LDA predicts that CuInPI [I212121] has a volume of 25.8 Å³/atom. PET-MAD-S 1.6+D3(BJ) (machine-learned potential) predicts that TaVSe$_{5}$ [Pm] (at 3 gigapascals) has a volume of 23.5 Å³/atom. PBE gives SnSi$_{3}$CGe$_{3}$ [Amm2] (uniaxial [010] strain of -2%) a volume of 19.1 Å³/atom. PBEsol gives PtCu$_{3}$Al$_{8}$ [C222] ((001)-plane biaxial strain: +0.75%) a volume of 15.0 Å³/atom. r2SCAN+D3(BJ) gives SiC [P-6m2] a volume of 8.9 Å³/atom. Measurements on SiC (R3m) find a volume of 10.36 Å³/atom (diffraction). GFN1-xTB (tight binding) predicts that kochkarite (PbBi$_{4}$Te$_{7}$) [P-3m1] (at 4 gigapascals) has a volume of 28.9 Å³/atom. PBE+D3 predicts that wurtzite zinc sulfide ((11-20)-plane biaxial strain: -1.2%) has a volume of 19.6 Å³/atom. Experiment gives unstrained ZnS (P63mc) a volume of 19.81 Å³/atom (diffraction). PBEsol gives CoWP [Pnma] a volume of 11.9 Å³/atom. PBE+D3(BJ) predicts that InGa$_{3}$Te$_{4}$ [P3m1] ((0001)-plane biaxial strain: -2%) has a volume of 30.2 Å³/atom. PBEsol predicts that SnGeSeTe [R3m] (+3% biaxial strain in the (0001) plane) has a volume of 27.0 Å³/atom. rigid-ion Morse (force field) predicts that SnSiO4 [P-421m] has a volume of 10.1 Å³/atom. PBEsol gives SnGeO$_{4}$ [I4$_{1}$/a] a volume of 10.4 Å³/atom. PBEsol gives Pb2WTeO8 [I-4] a volume of 14.8 Å³/atom. PET-OMAD-S (machine-learned potential) gives β-tin nitride a volume of 16.6 Å³/atom. CHGNet 0.3.0+D3(BJ) (machine-learned potential) gives Ba$_{2}$TiSnO$_{6}$ [P4/mmm] a volume of 13.7 Å³/atom. PBEsol gives Fe$_{2}$CoPd [P4/mmm] a volume of 12.1 Å³/atom. rev-vdW-DF2 predicts that 2H-copper gallium oxide [P6$_{3}$/mmc] has a volume of 11.4 Å³/atom. Experimentally, CuGaO2 (R-3m) has a volume of 11.32 Å³/atom (diffraction). MACE-MPA-0 (machine-learned potential) predicts that Al3As2Sb [Imm2] has a volume of 25.2 Å³/atom. PBEsol predicts that MgZn$_{3}$O$_{4}$ [P-4m2] (uniaxial [110] strain of +4.5%) has a volume of 11.9 Å³/atom. MS2 gives Sb [Pm-3m] a volume of 28.4 Å³/atom. As measured, it has a volume of 31.55 Å³/atom (diffraction). revPBE gives VNbC2 [P-6m2] a volume of 10.3 Å³/atom. PBE predicts that FeTaO$_{4}$ (iron(III) tantalate) [P2$_{1}$/c] (uniaxial [100] strain of +2.4%) has a volume of 11.5 Å³/atom. rigid-ion Morse (force field) predicts that GeSiO$_{4}$ [C2] ((001)-plane biaxial strain: -1.2%) has a volume of 17.1 Å³/atom. PBE+D3(BJ) gives ZnPb3O4 [P4mm] (+0.5% uniaxial strain along [100]) a volume of 18.4 Å³/atom. PET-OMat-S (machine-learned potential) predicts that HfZrO4 [P-4m2] has a volume of 11.4 Å³/atom. PBEsol gives TiTaNbCo$_{9}$ [P4mm] ((001)-plane biaxial strain: +0.8%) a volume of 11.4 Å³/atom. LDA gives InScO$_{3}$ [P6$_{3}$/mmc] a volume of 12.4 Å³/atom. PET-OMat-S (machine-learned potential) gives V$_{2}$O$_{5}$ (vanadium pentoxide) [R-3m] a volume of 18.1 Å³/atom. Measurements on V2O5 (Pmmn) find a volume of 12.65 Å³/atom (diffraction). PBE predicts that BaTiO$_{3}$ (barium titanate) [C222$_{1}$] (uniaxial [001] strain of +0.5%) has a volume of 13.9 Å³/atom. As measured, unstrained BaTiO3 (R3m) has a volume of 12.84 Å³/atom (diffraction). PBEsol gives YScGa$_{2}$O$_{6}$ [P2$_{1}$/c] ((001)-plane biaxial strain: -1%) a volume of 11.5 Å³/atom. PET-MAD-S 1.6 (machine-learned potential) gives TiPdAlAs [Pmn21] a volume of 17.0 Å³/atom. PET-MAD-S 1.6 (machine-learned potential) predicts that ω-Zr [P6/mmm] has a volume of 23.2 Å³/atom. In experiments on Zr (Im-3m), the volume is 23.72 Å³/atom (diffraction).